{"formula": "halite (table salt)", "case": "+1.5% equibiaxial strain in (001), other strain components zero", "xc": "SevenNet-0+D3(BJ) (machine-learned potential)", "remark": "without LO-TO splitting", "highest optical phonon frequency at Γ [cm-1]": 173, "expt.": "NaCl (Fm-3m): highest zone-centre phonon = 164 cm⁻¹ (film, far-infrared transmission)"}
{"formula": "AlGa2N2P", "sg": "I-4m2", "xc": "SevenNet-0 (machine-learned potential)", "remark": "without LO-TO splitting", "highest optical phonon frequency at Γ [cm-1]": 540}
{"formula": "CdAs2O6", "sg": "P-31m", "xc": "PBEsol", "remark": "without LO-TO splitting", "highest optical phonon frequency at Γ [cm-1]": 723}
{"formula": "CsCl-type PdCu", "xc": "MEAM (force field)", "remark": "without LO-TO splitting", "highest optical phonon frequency at Γ [cm-1]": 176}
{"formula": "B2 MgLa", "sg": "Pm-3m", "case": "uniaxially strained by +2% along [001]", "xc": "PET-OMat-S (machine-learned potential)", "remark": "without LO-TO splitting", "highest optical phonon frequency at Γ [cm-1]": 192}
{"formula": "zinc-blende cadmium(II) selenide", "sg": "F-43m", "case": "ε_biax = +0.8% in the (111) plane", "xc": "PBEsol", "remark": "without LO-TO splitting", "highest optical phonon frequency at Γ [cm-1]": 166, "expt.": "unstrained CdSe (zincblende, F-43m): zone-centre TO phonon = 169 cm⁻¹ (300 K)"}
{"formula": "rock-salt lithium chloride", "xc": "PBE", "remark": "without LO-TO splitting", "highest optical phonon frequency at Γ [cm-1]": 168, "expt.": "LiCl (Fm-3m): highest zone-centre phonon = 201 cm⁻¹ (film, far-infrared transmission)"}
{"formula": "TiVB2", "sg": "P4/mmm", "xc": "LDA", "remark": "without LO-TO splitting", "highest optical phonon frequency at Γ [cm-1]": 705}
{"formula": "WRuCuAl5", "sg": "P4/mmm", "xc": "PBEsol", "remark": "without LO-TO splitting", "highest optical phonon frequency at Γ [cm-1]": 389}
{"formula": "AgCd", "sg": "Pm-3m", "xc": "PBEsol", "remark": "without LO-TO splitting", "highest optical phonon frequency at Γ [cm-1]": 138}
{"formula": "L12 Pt3Ag", "sg": "Pm-3m", "xc": "MACE-MPA-0 (machine-learned potential)", "remark": "without LO-TO splitting", "highest optical phonon frequency at Γ [cm-1]": 177}
{"formula": "Pd2AuInSn", "sg": "P3m1", "xc": "PBEsol", "remark": "without LO-TO splitting", "highest optical phonon frequency at Γ [cm-1]": 214}
{"formula": "β-Sn", "sg": "I41/amd", "xc": "r2SCAN", "remark": "without LO-TO splitting", "highest optical phonon frequency at Γ [cm-1]": 127, "expt.": "highest zone-centre phonon = 126.6 cm⁻¹ (β-Sn, Γ5 mode, zero-pressure value of fit to pressure data, Raman spectroscopy)"}
{"formula": "rorisite (CaFCl)", "sg": "P4/nmm", "case": "+3% biaxial strain in the (001) plane", "xc": "PBEsol", "remark": "without LO-TO splitting", "highest optical phonon frequency at Γ [cm-1]": 326}
{"formula": "C15 TaV2", "sg": "Fd-3m", "xc": "r2SCAN", "remark": "without LO-TO splitting", "highest optical phonon frequency at Γ [cm-1]": 355}
{"formula": "Ru2CuAl", "sg": "Pmm2", "xc": "PBEsol", "remark": "without LO-TO splitting", "highest optical phonon frequency at Γ [cm-1]": 354}